Computed values

ordered Sn0.25Ge0.5Si0.25O2 (Pmmm, orthorhombic); PBE+D3(BJ) (remark: doubtful: it includes the strain energy of another functional's geometry); formation energy from the elements: -1.81 eV/atom
antifluorite magnesium germanide; PBEsol; compression modulus: 53 GPa; vs experiment: bulk modulus = 54.6 GPa (Voigt average from measured stiffnesses)
Pb2SbTaO6 (Fm-3m, cubic); PBE; mean atomic volume: 15.3 Å³ per atom
SnSF2 (P4/mmm, tetragonal); r²SCAN (remark: doubtful); mean atomic volume: 20.6 Å³ per atom
BaSr2Ru3O9 (P4/mmm, tetragonal), +1% (100) biaxial strain; PBEsol (remark: doubtful); density of states within about 0.4 eV of the Fermi energy: 0.826 states/eV per atom; largest single-site spin moment (m_max): 0.000 μ_B; energy difference ΔE with respect to the unstrained lattice: 14.43 meV/atom; spin polarisation in the vicinity of the Fermi level: 0.13 %
CsCl-type TiZn, initial space group: Pmma; PBEsol (remark: doubtful: it includes the strain energy of another functional's geometry); ΔE relative to the CsCl-type structure: -0.56 meV/atom
SnZrGe2Se8 (Pmm2); LDA; computed band gap Eg: 0.00 eV
Na2AuSn (F-43m); PBEsol; density of states within about 0.2 eV of the Fermi energy: 0.349 states/eV per atom; average band velocity magnitude at EF: 7.501 10⁵ m/s
ordered NaTa0.5Nb0.5O3 (P4/mmm, tetragonal); PBEsol; mean atomic volume: 12.2 Å³ per atom
Pd2PtNi5 (Cmmm, orthorhombic); PBE; computed band gap Eg: 0.00 eV
HfSi2O6 (C2, monoclinic); PBE; calculated density: 3.773 g/cc; mean nearest-neighbour (NN) spacing: 1.664 angstrom; unit-cell parameter a: 9.894 angstrom; b: 5.009 angstrom; c-axis lattice parameter: 5.876 angstrom; β (conventional cell): 91.78 °
HfWN2 (P-6m2, hexagonal); PBEsol; mean atomic volume: 10.6 Å³ per atom
Sr3Ti2SnO9 (P4/mmm), +3% biaxial strain in the (001) plane; PBE; energy difference ΔE with respect to the unstrained lattice: 21.07 meV/atom; half-trace of the in-plane stress tensor (compression negative): 8.525 GPa
BiAsSe2Te (R3m, rhombohedral); GW (G₀W₀@PBE); computed band gap Eg: 0.65 eV
KCu2VSe4 (Ama2, orthorhombic), -1% (100) biaxial strain; MACE-MPA-0 (machine-learned potential); energy difference ΔE with respect to the unstrained lattice: 0.721 meV/atom; half-trace of the in-plane stress tensor (compression negative): -0.452 GPa
WO3 (tungsten trioxide) (Pm-3m, cubic), under uniaxial strain of -1% in the [110] direction; PBE; energy difference ΔE with respect to the unstrained lattice: 1.017 meV/atom; uniaxial stress σ (positive in tension): -2.276 GPa
K2Pd3Se4 (Fddd); PET-OMAD-S (machine-learned potential); mean atomic volume: 24.9 Å³ per atom
OsIrGe (P4/nmm, tetragonal); PBE; mean atomic volume: 15.7 Å³ per atom
1T-SnSSe, under uniaxial strain of +2.4% in the [11-20] direction; PBE+D3(BJ); hole effective mass (harmonic mean over directions): 0.647 m_0; energy difference ΔE with respect to the unstrained lattice: 4.178 meV/atom; uniaxial stress σ (positive in tension): 2.221 GPa
BaCdF4 (R-3m, rhombohedral); PBEsol (remark: without LO-TO splitting); highest optical phonon frequency at Γ: 337 cm^-1
In2AlP3 (P3m1, trigonal), +1% (11-20) biaxial strain; GFN1-xTB (tight binding); mean atomic volume: 24.9 Å³ per atom
full-Heusler NbFe2Al, ε_biax = +1.5% in the (001) plane, all other strains zero; PBE; computed band gap Eg: 0.22 eV
Föppl-structure lithium peroxide, under uniaxial strain of +0.8% in the [11-20] direction; PET-OMat-S (machine-learned potential); energy difference ΔE with respect to the unstrained lattice: 0.205 meV/atom; uniaxial stress σ (positive in tension): 1.062 GPa
alpha-quartz SiO2 (P3221), -1% biaxial strain in the (0001) plane; PBE (remark: without LO-TO splitting); highest optical phonon frequency at Γ: 1134 cm^-1; vs experiment: unstrained SiO2 (P3221): highest zone-centre phonon = 1157 cm⁻¹ (1.5 K, infrared reflectivity fit)
NbRu2Al (Fm-3m, cubic); AM05+SOC; computed band gap Eg: 0.00 eV
AuAg2In (Fm-3m), at 12 GPa; PBE; computed band gap Eg: 0.00 eV
ordered Sn0.5Si1.5GeC (P3m1, trigonal); PBE; density of states within about 0.2 eV of the Fermi energy: 0.217 states/eV per atom
fcc scandium; PBEsol; compression modulus: 54 GPa; vs experiment: Sc (hexagonal, P63/mmc): bulk modulus = 56.6 GPa
Zr2CN (R-3m, rhombohedral), +3% (0001) biaxial strain; PET-OMat-S (machine-learned potential); energy difference ΔE with respect to the unstrained lattice: 31.24 meV/atom; half-trace of the in-plane stress tensor (compression negative): 12.86 GPa
VAlO3 (R32, rhombohedral), +1.5% (0001) biaxial strain; AM05; spin polarisation in the vicinity of the Fermi level: 99.96 %; largest single-site spin moment (m_max): 1.830 μ_B
Sc2BGe2 (I4/mmm); SevenNet-0 (machine-learned potential) (remark: doubtful: it relaxed to a cell whose proportions differ from the given one's by over 8%); compression modulus: 65 GPa
ordered ZnS0.4Se0.6 (I-4m2, tetragonal), +1.5% (100) biaxial strain; HSE06; computed minimum vertical band gap: 2.373 eV; vs experiment: ZnS0.4Se0.6 (alloy, F-43m): band gap = 2.83 eV (film, optical transmittance)